Calculated properties

elpasolite Cs2NaLaCl6 (Fm-3m)
functional: RPBE
formation energy: -2.41 eV/atom
measured: formation enthalpy = -2391 kJ/mol (ideal cryolite (elpasolite), cubic, single crystal, 298 K, solution calorimetry with thermochemical cycle)